DFT-r2SCAN run on monoclinic Be2Ge2P3As [#5] finished: formation energy = -0.32 eV atom⁻¹
DFT-HSE06 run on rhombohedral Cd4SSe2Te [#160] finished: formation energy = -0.54 eV atom⁻¹
rSCAN run on monoclinic MgGa2GeN4 [#6] finished: theoretical band-gap energy = 2.01 eV
DFT-PBEsol run on Ga6AlBi7 [R3m] finished: elastic constant C33 = 75.90 GPa, elastic constant C44 = 17.78 GPa, Hill-averaged Poisson ratio = 0.296, polycrystalline longitudinal elastic wave velocity vl = 3.103 km/s, vt (polycrystal) = 1.670 km/s, Debye characteristic temperature from elastic data = 175.2 K
DFT-PBEsol run on tetragonal ScRh2Si2 [#139] finished: formation energy = -1.08 eV atom⁻¹
DFT-PBEsol run on orthorhombic ZrVB4 [#71] (remark: without LO-TO splitting) finished: highest phonon wavenumber at q = 0 (without LO–TO splitting) = 875 cm^-1
DFT-r2SCAN run on trigonal Ga2AlAs3 [#156], pressurized to 2 GPa (remark: without LO-TO splitting) finished: highest phonon wavenumber at q = 0 (without LO–TO splitting) = 381 cm^-1
DFT (LDA) run on cubic TaNb [#227] finished: atomic volume = 17.4 Å^3/atom
r²SCANh run on trigonal RbCdSbF6 [#149] finished: theoretical minimum direct band gap = 5.053 eV
DFT-HSE06 run on Cu2Sb-type MnAlGe [#129] finished: average DOS within approximately ±0.2 eV of the Fermi level = 0.261 states/eV per atom, spin polarization near EF = -12.21 %, maximum spin magnetic moment on a single atom = 3.847 μ_B [experimental value: ordered moment = 1.4 μB (powder, for Mn, neutron diffraction)]
PET-OMat-S (machine-learned potential) run on orthorhombic Hf2TiFe6Sn3 [#71] finished: shear modulus (VRH average) = 103.7 GPa, Hill-averaged Young's modulus = 260.1 GPa, maximum phonon frequency at Γ (simulation cell) = 268.6 cm^-1, ΔH_mix relative to TiFe2Sn (Fm-3m) and HfFe2Sn (Fm-3m) = 4.705 meV atom⁻¹, Hill-averaged Poisson ratio = 0.254, polycrystalline longitudinal elastic wave velocity vl = 5.488 km/s
DFT-r2SCAN run on GaBP2 [P-4m2], +0.5% uniaxial strain along [001] (remark: without LO-TO splitting) finished: highest phonon wavenumber at q = 0 (without LO–TO splitting) = 682 cm^-1
DFT-HSE06 run on tetragonal HfAu2Ga [#123] finished: lowest optical phonon frequency at Γ (imaginary shown as negative) = 41.08 cm^-1
DFT-r2SCAN run on LaFeSi3 [I4mm] finished: lowest optical phonon frequency at Γ (imaginary shown as negative) = 145.9 cm^-1
PET-OMat-S (machine-learned potential) run on La2AsTe [R-3m] finished: incompressibility = 59 GPa
r²SCAN+rVV10 run on orthorhombic Hf3BN2 [#71] finished: average DOS within approximately ±0.2 eV of the Fermi level = 0.206 states/eV per atom
DFT-r2SCAN run on orthorhombic ScGe2 [#63] finished: unit-cell edge length a = 3.874 Å, b lattice parameter = 15.03 Å, unit cell dimension c = 3.788 Å, mass per unit volume = 5.729 g/cc, mean NN distance = 2.681 Å, shortest Sc–neighbor distance in the first coordination shell = 2.799 Å
DFT-r2SCAN run on MgZn3S2Se2 [Pm] finished: lowest optical phonon frequency at Γ (imaginary shown as negative) = 58.17 cm^-1
WC run on tetragonal Sn4GeTe5 [#79] (remark: doubtful: it includes the strain energy of another functional's geometry) finished: formation energy = -0.27 eV atom⁻¹
DFT-r2SCAN run on trigonal BaPtSeO6 [#149] finished: lowest optical phonon frequency at Γ (imaginary shown as negative) = 90.22 cm^-1, average ε∞ = 4.284, n_avg (long-wavelength limit, mean over directions) = 2.070, Δn (ne − no) = -0.390
DFT-r2SCAN run on Zn2C [P63/mmc], on the lattice of Al2C finished: theoretical band-gap energy = 0.00 eV
DFT-HSE06 run on monoclinic Ag5In [#10] finished: atomic volume = 18.4 Å^3/atom
DFT-HSE06 run on Li3PSe4 [Pmn21] finished: atomic volume = 23.2 Å^3/atom
DFT-r2SCAN run on rhombohedral PdRuF6 [#148] (remark: without LO-TO splitting) finished: highest phonon wavenumber at q = 0 (without LO–TO splitting) = 579 cm^-1